Simulation summary

Compound; Symmetry; System; Theory; Remark; Result; experiment
In5GaSe6 (indium gallium selenide); -; two-dimensional crystal; r2SCAN+rVV10; doubtful; electron affinity 4.1 eV; -
MoSn2Se6 (molybdenum tin selenide); C2/m, monoclinic; -; hybrid DFT (HSE06); -; calculated band gap 0.0 eV; -
LaCrGe3 (lanthanum chromium germanide); P63/mmc, hexagonal; -1.5% uniaxial strain along [11-20]; vdW-DF-cx; -; net magnetic moment 0.3 μB/atom; unstrained LaCrGe3 (hexagonal, P63/mmc): saturation moment per atom = 0.25 μB
GaAlN2 (gallium aluminum nitride); R3m, rhombohedral; +2% biaxial strain in the (11-20) plane; HSE06@PBE; -; calculated band gap 3.6 eV; -
intermetallic RuCoAl2; P4/mmm, tetragonal; -; WC; -; "density of states within about 0.2 eV of the Fermi level 0.555 states/eV per atom; mean Fermi velocity 3.857 10⁵ m/s"; -
B1 Li1 Se2; P3m1, trigonal; -; DFT (LDA); -; volume 17 Å³/atom; -
tetragonal barium iron arsenide; -; -; optB88-vdW; -; formation energy -0.5 eV/atom; -
Au7Pd3Sn2Bi3; P3m1; -; DFT (r2SCAN); doubtful: it includes the strain energy of another functional's geometry; formation energy -0.1 eV/atom; -
C1 Hf3 N4 V2; R-3m, rhombohedral; -; PET-OMat-S (machine-learned potential); -; volume 11 Å³/atom; -
As1 Ga1 In1 N1; P3m1, trigonal; -1% biaxial strain in the (11-20) plane; DFT (r2SCAN); -; "lattice constant a 3.746 Å; lattice constant c 6.118 Å; density 6.056 g/cm³; mean distance to the nearest neighbour 2.128 Å; shortest distance from As to its first shell of neighbours 2.373 Å; longest distance from As to its first shell of neighbours 2.622 Å"; -
Pt1 S2 Se2 Sn1; Pm, monoclinic; -2.4% uniaxial strain along [010]; PBE+D3(BJ); -; "energy relative to the unstrained cell 4.722 meV/atom; uniaxial stress, positive in tension -2.938 GPa"; -
titanium disilicide (TiSi2); Fm-3m, cubic; -; DFT (PBE); without LO-TO splitting; highest zone-center phonon frequency 294 cm-1; -
Mn6IrGe4 (manganese iridium germanide); R-3m, rhombohedral; -; DFT (PBE); -; volume 14 Å³/atom; -
silver tantalate (AgTaO3); R-3c, rhombohedral; -1.5% uniaxial strain along [0001]; revTPSS; -; "hole mass (harmonic mean over directions) 1.967 m_e; energy relative to the unstrained cell 1.491 meV/atom; uniaxial stress, positive in tension -2.385 GPa"; -
fluorite titanium(IV) oxide; Fm-3m, cubic; -; DFT (PBE); -; formation energy -2.7 eV/atom; TiO2 (phase not stated): formation enthalpy = -944.7 kJ/mol (298 K)
tin monocarbide (SnC); P63mc, hexagonal; -; DFT (LDA); -; volume 15 Å³/atom; -
NbMoTe4 (niobium molybdenum telluride); P-6m2, hexagonal; -; DFT (LDA); doubtful: it includes the strain energy of another functional's geometry; formation energy -0.4 eV/atom; -
copper monoxide (CuO); P42/mmc, tetragonal; -; LDA (VWN); -; "density of states within about 0.2 eV of the Fermi level 0.564 states/eV per atom; mean Fermi velocity 2.930 10⁵ m/s"; -
Cd4 S6 Si1; Cc, monoclinic; +1.8% shear strain between [010] and [100]; DFT (PBEsol); -; "mean distance to the nearest neighbour 2.338 Å; shortest distance from S to its first shell of neighbours 2.116 Å; longest distance from S to its first shell of neighbours 2.539 Å"; -
nickel diselenide (NiSe2); Pa-3, cubic; -3% biaxial strain in the (111) plane; DFT (PBEsol); -; "lattice constant a 5.776 Å; density 7.485 g/cm³; mean distance to the nearest neighbour 2.370 Å; shortest distance from Se to its first shell of neighbours 2.348 Å; longest distance from Se to its first shell of neighbours 2.627 Å; strain normal to the (111) plane 2.906 %"; "unstrained NiSe2 (Pa-3): density = 6.7948 g/cm³ (300 K); unstrained NiSe2 (penroseite, Pa-3): a = 5.991 Å"
TaSbO5; Cmmm; -; SevenNet-l3i5 (machine-learned potential); -; volume 14 Å³/atom; -
Br1 P1 Pb1 Zr1; -; two-dimensional crystal; DFT (PBEsol); -; "lattice constant a 3.562 Å; lattice constant b 6.066 Å; mean distance to the nearest neighbour 2.653 Å; height between the outermost atoms 7.455 Å"; -
intermetallic Sc2Pd2Pb; P4/mbm, tetragonal; -; DFT (r2SCAN); doubtful: it includes the strain energy of another functional's geometry; formation energy -0.8 eV/atom; -
C5 Si3 V2; P3m1, trigonal; -; MACE-MPA-0 (machine-learned potential); -; elastic constant C44 65.86 GPa; -